orthorhombic VOTe (Pmn2_1) was studied in GGA-PBEsol, where its mean density of states in a window of roughly ±0.2 eV centred on EF equals 0.440 states/eV per atom, its spin polarisation in the vicinity of the Fermi level equals 71.06 % and its largest atomic spin magnetic moment equals 1.517 Bohr magnetons.

orthorhombic ZrMoSi4 (F222) was studied in GGA-PBEsol, where its mean density of states in a window of roughly ±0.2 eV centred on EF equals 0.332 states/eV per atom.

trigonal TiMoAl (P3m1) was studied in GGA-PBEsol, where its mean density of states in a window of roughly ±0.2 eV centred on EF equals 0.730 states/eV per atom and its mean Fermi speed equals 3.189 10⁵ m/s.

Within PBE+D3(BJ), hexagonal Au2CdInSn (P-6m2) is found to have a mean density of states in a window of roughly ±0.2 eV centred on EF of 0.364 states/eV per atom.

cubic CoTi (Pm-3m) was studied in GGA-PBE, where its mean density of states in a window of roughly ±0.2 eV centred on EF equals 0.895 states/eV per atom, its spin polarisation in the vicinity of the Fermi level equals 38.32 % and its largest atomic spin magnetic moment equals 0.909 Bohr magnetons.

MnTe (P63/mmc) (-2% uniaxial strain along [11-20]) was studied in TPSS (remark: not the ground state), where its mean density of states in a window of roughly ±0.2 eV centred on EF equals 0.844 states/eV per atom, its mean Fermi speed equals 3.772 10⁵ m/s, its spin polarisation in the vicinity of the Fermi level equals -26.11 % and its largest atomic spin magnetic moment equals 3.654 Bohr magnetons. In the lab, MnTe (P63/mmc) shows an ordered moment of 4.62 μB (for Mn, at 2 K, by neutron diffraction, on a single crystal).

SnSi3CGe3 (Pmm2) (-3.6% biaxial strain in the (001) plane) was studied in r²SCAN, where its mean density of states in a window of roughly ±0.2 eV centred on EF equals 0.125 states/eV per atom and its mean biaxial stress (tension positive) equals -6.600 GPa.

L11 NiCu (R-3m) (+1% biaxial strain in the (0001) plane) was studied in WC (remark: doubtful), where its mean density of states in a window of roughly ±0.2 eV centred on EF equals 0.873 states/eV per atom.

Within GGA-PBE, orthorhombic TiTa (Cmmm) ((001) in-plane biaxial strain of +2%) is found to have a mean density of states in a window of roughly ±0.2 eV centred on EF of 1.732 states/eV per atom and a mean Fermi speed of 3.606 10⁵ m/s.

Within GGA-PBE, tetragonal CoNiGeSi (P4mm) (remark: doubtful) is found to have a mean density of states in a window of roughly ±0.2 eV centred on EF of 0.528 states/eV per atom.

Within r2SCAN+rVV10, trigonal PtSnWTe6 (P3m1) is found to have a mean density of states in a window of roughly ±0.2 eV centred on EF of 0.560 states/eV per atom.

monoclinic SnWS2Se2 (P2/m) was studied in optB88-vdW, where its mean density of states in a window of roughly ±0.2 eV centred on EF equals 0.391 states/eV per atom.

Within GGA-PBE, orthorhombic PdNiSi2 (Pmn2_1) ((010) in-plane biaxial strain of -3.6%) is found to have a mean density of states in a window of roughly ±0.2 eV centred on EF of 0.284 states/eV per atom.

Pb3C2Ge (P3m1) (at 2 GPa) was studied in DFT-LDA, where its mean density of states in a window of roughly ±0.2 eV centred on EF equals 0.218 states/eV per atom.

K3CoF6 (Fm-3m) was studied in GGA-PBEsol, where its mean density of states in a window of roughly ±0.2 eV centred on EF equals 0.754 states/eV per atom, its spin polarisation in the vicinity of the Fermi level equals -99.94 % and its largest atomic spin magnetic moment equals 3.101 Bohr magnetons.

Within rSCAN, TiHfCN (R3m) (-1% uniaxial strain along [11-20]) is found to have a mean density of states in a window of roughly ±0.2 eV centred on EF of 0.297 states/eV per atom and a mean Fermi speed of 6.742 10⁵ m/s.

WVS4 (P-6m2) was studied in PBE+D3(BJ), where its mean density of states in a window of roughly ±0.2 eV centred on EF equals 0.308 states/eV per atom, its spin polarisation in the vicinity of the Fermi level equals -37.01 % and its largest atomic spin magnetic moment equals 0.691 Bohr magnetons.

tetragonal InNaO (P4/mmm) ((001) in-plane biaxial strain of -2.4%) was studied in DFT-LDA, where its mean density of states in a window of roughly ±0.2 eV centred on EF equals 0.202 states/eV per atom, its mean Fermi speed equals 6.022 10⁵ m/s, its strain energy equals 7.279 meV/atom and its mean biaxial stress (tension positive) equals -3.365 GPa.

Within GGA-PBEsol, tetragonal AuCu2 (I4/mmm) (uniaxial strain ε = +1% along [110]) is found to have a mean density of states in a window of roughly ±0.2 eV centred on EF of 0.299 states/eV per atom, a mean Fermi speed of 10.27 10⁵ m/s, a strain energy of 0.448 meV/atom and a tension-positive uniaxial stress of 1.048 GPa.

LuCoGa5 (P4/mmm) (-1% uniaxial strain along [001]) was studied in GGA-PBE, where its mean density of states in a window of roughly ±0.2 eV centred on EF equals 0.305 states/eV per atom, its strain energy equals 0.753 meV/atom and its tension-positive uniaxial stress equals -1.385 GPa.

tetragonal CoFe (P = 7.5 GPa) was studied in PBE+D2, where its mean density of states in a window of roughly ±0.2 eV centred on EF equals 0.677 states/eV per atom, its spin polarisation in the vicinity of the Fermi level equals -59.32 % and its largest atomic spin magnetic moment equals 2.761 Bohr magnetons. As measured, CoFe (CuZn type, Pm-3m) at ambient pressure has an ordered moment of 3 μB (for Fe, ordered state).

Within DFT-LDA, trigonal SnReSSe3 (P3m1) ((0001) in-plane biaxial strain of -1%) is found to have a mean density of states in a window of roughly ±0.2 eV centred on EF of 0.608 states/eV per atom.

Within r²SCAN, B2 RhAl (Pm-3m) is found to have a mean density of states in a window of roughly ±0.2 eV centred on EF of 0.254 states/eV per atom and a mean Fermi speed of 5.996 10⁵ m/s.

hexagonal ScBN2 (P-6m2) was studied in DFT-LDA, where its mean density of states in a window of roughly ±0.2 eV centred on EF equals 0.460 states/eV per atom and its mean Fermi speed equals 1.690 10⁵ m/s.